InVO4 (#63), ε_[100] = +0.8%, uniaxial by r2SCAN meta-GGA → volume 13.6 Å³ per atom [experiment: unstrained InVO4 (Cmcm): volume = 13.53 Å³/atom (diffraction)]